DFT results

LAK run on KBOC (space group R3m) finished: calculated band gap = 6.01 eV
r²SCANh run on FePb4Sb6S14 (space group P21/c) finished: compression modulus = 29 GPa
PBE0 run on phenakite-type lithium tetrafluoroberyllate finished: lattice parameter a = 13.327 Å, length of lattice vector c = 8.901 Å; vs measured: a = 13.281, c = 8.888 Å (X-ray diffraction)
DFT-PBE run on uranium trisilicide (space group Pm-3m) finished: lattice parameter a = 4.025 Å; vs measured: a = 4.035 Å (Cu3Au type)
B3LYP run on β-sodium ferrite finished: calculated band gap = 4.56 eV
r²SCAN+rVV10 run on ilmenite nickel(II) titanate (space group R-3) finished: lattice parameter a = 5.014 Å, length of lattice vector c = 13.667 Å; vs measured: a = 5.044, c = 13.819 Å (ilmenite)
LAK run on calcite-type VBO3 (space group R-3c) finished: volume per atom = 9.2 Å3/atom; vs measured: volume 8.64 Å³/atom (diffraction)
vdW-DF3-opt2 run on argyrodite-type Ag7AsS6 finished: formation energy from the elements = -0.08 eV atom⁻¹; vs measured: formation enthalpy -201 kJ/mol (by electromotive force measurements)
DFT (LDA) run on nickel orthovanadate (space group Cmce) finished: modulus of elasticity in shear (isotropic) = 69.6 GPa, E_iso = 183 GPa, Poisson's ratio (polycrystalline average) = 0.316, elastic stiffness c11 = 261 GPa, elastic stiffness c12 = 123 GPa, elastic stiffness c13 = 116 GPa
G0W0 and the Bethe-Salpeter equation, for the lowest exciton, which may be dark or indirect run on NaH3Se2O6 (space group P21/c), on the r2SCAN structure (remark: estimated for the indirect exciton, with the direct one at 5.72 eV) finished: calculated optical band gap = 5.57 eV; vs measured: optical gap 4.9 eV (single crystal, 298 K, approximate value, optical absorption edge)
DFT-HSE06 run on orthorhombic potassium chlorate(VII) finished: lattice parameter a = 8.938 Å, lattice constant b = 5.774 Å, length of lattice vector c = 7.367 Å; vs measured: a = 8.768, b = 5.624, c = 7.204 Å (120 K, diffraction, on the paper's own axes)
DFT-r2SCAN run on Ba3V2O8 (space group R-3m) finished: lattice parameter a = 5.791 Å, length of lattice vector c = 21.347 Å; vs measured: a = 5.781, c = 21.289 Å (powder X-ray diffraction)